TaRu (Cmmm) was studied in r2SCAN+SOC, where its calculated band gap equals 0.00 eV.
Within GGA-PBEsol, sodium lanthanum telluride (NaLaTe<sub>2</sub>) (R-3m) is found to have a static permittivity of 15.3.
Hf<sub>3</sub>V<sub>3</sub>C<sub>2</sub>N<sub>4</sub> (P3m1) was studied in N12, where its energy of formation equals -1.08 eV/atom.
cerium tin oxide (CeSnO<sub>4</sub>) (P4/mmm) was studied in r²SCAN, where its lowest optical phonon at the zone centre (negative if imaginary) equals -236.8 cm⁻¹.
Within vdW-DF3-opt1, L12 TaCo<sub>3</sub> (Pm-3m) (+1.5% (001) biaxial strain) is found to have a lowest optical phonon at the zone centre (negative if imaginary) of 161.8 cm⁻¹.
yttrium gold oxide (YAuO<sub>2</sub>) (R-3m) was studied in r²SCAN, where its static permittivity equals 11.1.
barium calcium selenide (BaCa<sub>3</sub>Se<sub>4</sub>) (P4/mmm) (under 2 GPa) was studied in HSE06, where its calculated band gap equals 2.77 eV.
Within LDA, Mg<sub>2</sub>Si<sub>2</sub>PSbAs<sub>2</sub> (C2) is found to have a volume of 23.9 Å³/atom.
Within TPSS, In3Al2AsSb4 (R3m) (remark: doubtful: it includes the strain energy of another functional's geometry) is found to have an energy of formation of -0.11 eV/atom.
When unstrained LaGe2 (ThSi2 type (tI12), I41/amd) is measured, the band gap is 0 eV (a metal, no gap). Within r²SCAN, LaGe2 (I41/amd) (on the lattice of LaSi2) is found to have a calculated band gap of 0.00 eV.
Within r²SCAN, hexagonal Ni<sub>3</sub>In (-0.8% strain applied along the [1-100] axis) is found to have a density of states within about 0.2 eV of the Fermi level of 0.849 states/eV per atom, a spin polarisation near the Fermi level of -60.78 %, a largest spin moment on one atom of 0.330 μB, an energy relative to the unstrained cell of 0.432 meV/atom and a uniaxial stress, positive in tension of -1.350 GPa.
MnAlPb intermetallic (I4mm) was studied in HSE06 (remark: doubtful: it relaxed to a cell whose proportions differ from the given one's by over 8%), where its volume equals 21.4 Å³/atom.
SrAg<sub>5</sub>Zn intermetallic (I-4m2) was studied in SevenNet-l3i5 (machine-learned potential), where its lowest optical phonon at the zone centre (negative if imaginary) equals 26.38 cm⁻¹.
In the lab, Fe3Ge (Pm-3m) shows an ordered moment of 2.2 μB (for Fe, magnetization and Mossbauer spectroscopy). Within GGA-PBEsol, iron germanide (Fe<sub>3</sub>Ge) (Pm-3n) is found to have a density of states within about 0.2 eV of the Fermi level of 0.753 states/eV per atom, a spin polarisation near the Fermi level of -14.64 % and a largest spin moment on one atom of 2.289 μB.
MnPd<sub>5</sub> intermetallic (P-62m) was studied in HSE06 (remark: not the ground state), where its volume equals 15.1 Å³/atom.
Within MS-PBEl, Ca<sub>2</sub>Cd<sub>3</sub>Se<sub>4</sub>Te (Cm) (uniaxial strain ∥ [100]: +2.25%, transverse dimensions constant) is found to have a calculated smallest direct gap of 1.462 eV.